First-principles data

PET-OMat-S (machine-learned potential) gives Cd<sub>2</sub>Ge [Fm-3m] (remark: without LO-TO splitting) a highest zone-center phonon frequency of 95 cm⁻¹.

PET-OMAD-S (machine-learned potential) predicts that ZrSiGe<sub>2</sub> [P3m1] (remark: without LO-TO splitting) has a highest zone-center phonon frequency of 348 cm⁻¹.

PBE+D3 gives In<sub>2</sub>AsSb [P-4m2] (remark: without LO-TO splitting) a highest zone-center phonon frequency of 193 cm⁻¹.

DFT (PBEsol) gives Ag<sub>2</sub>Nb<sub>4</sub>O<sub>11</sub> [C2/m] (remark: without LO-TO splitting) a highest zone-center phonon frequency of 952 cm⁻¹.

DFT (PBEsol) gives Heusler LiAg<sub>2</sub>In (remark: without LO-TO splitting) a highest zone-center phonon frequency of 305 cm⁻¹.

DFT (PBEsol) predicts that Au<sub>2</sub>PdIn [P4/mmm] ((001) in-plane biaxial strain of -1%) (remark: without LO-TO splitting) has a highest zone-center phonon frequency of 163 cm⁻¹.

DFT (PBEsol) gives Al<sub>3</sub>GaN<sub>4</sub> [Pm-3m] (remark: without LO-TO splitting) a highest zone-center phonon frequency of 674 cm⁻¹.

DFT (PBE) predicts that a 2D sheet of Bi<sub>2</sub>SeTe<sub>2</sub> (remark: without LO-TO splitting) has a highest zone-center phonon frequency of 154 cm⁻¹.

PET-MAD-S 1.6 (machine-learned potential) predicts that PbSi<sub>4</sub>C<sub>5</sub> [I-4] (remark: without LO-TO splitting) has a highest zone-center phonon frequency of 811 cm⁻¹.

GFN1-xTB (tight binding) predicts that In<sub>6</sub>PAs<sub>5</sub> [Pm] (remark: without LO-TO splitting) has a highest zone-center phonon frequency of 328 cm⁻¹.

PBE+D3(BJ) gives 1T-titanium(IV) selenide (P = 3 GPa) (remark: without LO-TO splitting) a highest zone-center phonon frequency of 331 cm⁻¹.

DFT (PBE) gives Ba2ZrSnO6 [P4/mmm] (remark: without LO-TO splitting) a highest zone-center phonon frequency of 672 cm⁻¹.

MACE-MPA-0 (machine-learned potential) predicts that Bi4PO4Br [C2/m] (remark: without LO-TO splitting) has a highest zone-center phonon frequency of 488 cm⁻¹.

DFT (PBEsol) predicts that MgZnO<sub>2</sub> [P-3m1] (uniaxial strain ε = +1.2% along [11-20]) (remark: without LO-TO splitting) has a highest zone-center phonon frequency of 637 cm⁻¹.

r²SCAN+D3(BJ) gives InSbSe<sub>3</sub> [R3m] ((0001) in-plane biaxial strain of +0.75%) (remark: without LO-TO splitting) a highest zone-center phonon frequency of 207 cm⁻¹.

DFT (PBE) predicts that K<sub>2</sub>BiNbO<sub>6</sub> [Fm-3m] (constrained to the K<sub>2</sub>TaNbO<sub>6</sub> lattice) (remark: without LO-TO splitting) has a highest zone-center phonon frequency of 864 cm⁻¹.

MACE-MPA-0 (machine-learned potential) predicts that GaSbP<sub>2</sub> [P-4m2] (P = 1.5 GPa) (remark: without LO-TO splitting) has a highest zone-center phonon frequency of 279 cm⁻¹.

PET-OMat-S (machine-learned potential) predicts that TaNbC2 [Pmm2] (remark: without LO-TO splitting) has a highest zone-center phonon frequency of 553 cm⁻¹.

SevenNet-l3i5 (machine-learned potential) predicts that VWCN [P3m1] (remark: without LO-TO splitting) has a highest zone-center phonon frequency of 748 cm⁻¹.

DFT (r2SCAN) predicts that AgInS2 [I4/mcm] (remark: without LO-TO splitting) has a highest zone-center phonon frequency of 358 cm⁻¹.

MACE-MPA-0 (machine-learned potential) gives PtRuGeSi [Pmc2<sub>1</sub>] (remark: without LO-TO splitting) a highest zone-center phonon frequency of 365 cm⁻¹.

PET-MAD-S 1.6 (machine-learned potential) gives BiNb<sub>2</sub>Ge<sub>2</sub>Sb [P4mm] (remark: without LO-TO splitting) a highest zone-center phonon frequency of 233 cm⁻¹.

PET-OMat-S (machine-learned potential) predicts that CaIn2Al2 [Imm2] (remark: doubtful: it relaxed to a cell whose proportions differ from the given one's by over 8%; without LO-TO splitting) has a highest zone-center phonon frequency of 305 cm⁻¹.

DFT (PBEsol) predicts that BaCaO2 [R-3m] (remark: without LO-TO splitting) has a highest zone-center phonon frequency of 538 cm⁻¹.

DFT (PBE) predicts that TiO2 [P42/nmc] (remark: without LO-TO splitting) has a highest zone-center phonon frequency of 638 cm⁻¹. Experimentally, TiO2 (rutile, P42/mnm) has a highest zone-centre phonon of 826 cm⁻¹ (Raman).

DFT (PBEsol) predicts that Ga4P3Sb [Amm2] (remark: without LO-TO splitting) has a highest zone-center phonon frequency of 355 cm⁻¹.

DFT (PBEsol) gives HfZr<sub>3</sub>O<sub>8</sub> [P-42m] ((110) in-plane biaxial strain of -2%) (remark: without LO-TO splitting) a highest zone-center phonon frequency of 719 cm⁻¹.

r²SCAN+SOC predicts that rocksalt scandium monoantimonide (constrained to the ScBi lattice) (remark: without LO-TO splitting) has a highest zone-center phonon frequency of 182 cm⁻¹.

PET-MAD-S 1.6+D3(BJ) (machine-learned potential) gives ZrPtSe4 [P2/c] (remark: without LO-TO splitting) a highest zone-center phonon frequency of 245 cm⁻¹.

GFN1-xTB (tight binding) gives Nb<sub>2</sub>SSe<sub>3</sub> [P3m1] (remark: without LO-TO splitting) a highest zone-center phonon frequency of 317 cm⁻¹.

DFT (LDA) gives rocksalt potassium fluoride ((001) in-plane biaxial strain of +1.6%) (remark: without LO-TO splitting) a highest zone-center phonon frequency of 226 cm⁻¹. Measurements on unstrained KF (Fm-3m) find a highest zone-centre phonon of 185.8 cm⁻¹.

MACE-MPA-0 (machine-learned potential) predicts that a 2D sheet of manganous bromide (biaxially strained in plane by +0.5%) (remark: without LO-TO splitting) has a highest zone-center phonon frequency of 212 cm⁻¹.